Calculated properties

AsSI [P3m1], in the SbSI lattice by LAK => calculated band gap 1.7 eV
ordered Ga0.2Al0.8N [I-4] by GGA-PBEsol => elastic Debye temperature θD 825.1 K
RuNiLaGe2 [I-4m2] by HSE12s => incompressibility 124 GPa
wurtzite CdTe [P6_3mc], +1.5% (11-20) biaxial strain by MS1 => volume per atom 36 A^3/atom [observed: unstrained CdTe (F-43m): volume 34.01 Å³/atom (diffraction)]
HfTiAg [P4/nmm] by PET-OMAD-S (machine-learned potential) => volume per atom 18 A^3/atom
Mn2CaP2 [P-3m1], ε_[0001] = +1.5%, uniaxial by PBEsol+DMFT => largest screened d-shell local moment in the paramagnetic phase 2.965 μB, max. d-shell μ_inst 3.273 μB
AgK2NaO2 [I4/mmm] by LDA => calculated band gap 1.1 eV
L12-ordered CoNi3 by PBEsol+SOC => net spin moment 0.9 μ_B/atom [observed: Co0.25Ni0.75 (alloy, Fm-3m): saturation moment per atom 0.89 μB]
K3GeSe3 [C2/m], -2.4% (010) biaxial strain by HSE => calculated min. direct gap 2.924 eV
cubic ReO3 by LDA (VWN) => electronic DOS in a window of about ±0.2 eV centered on the Fermi energy 0.219 states/eV per atom, average vF 8.727 10⁵ m/s
SrBaSbI [R3m] by GGA-PBEsol => lowest Γ-point phonon frequency excluding acoustic modes (imaginary reported as negative) 54.39 cm^-1
InAu2 [Fd-3m] by r²SCAN (remark: without LO-TO splitting) => top zone-centre optical mode 203 cm^-1
ScLaLi2Te4 [P2/m], in the Li2LaYTe4 lattice by HSE => calculated band gap 1.6 eV
YFrO2 [P6_3/mmc] by PET-MAD-S 1.6 (machine-learned potential) => volume per atom 20 A^3/atom
In2CdAu9 [P-3m1] by LDA (remark: doubtful: it includes the strain energy of another functional's geometry) => formation energy -0.1 eV/atom
Ti5ZrO3 [P31m] by GGA-PBEsol => formation energy -1.9 eV/atom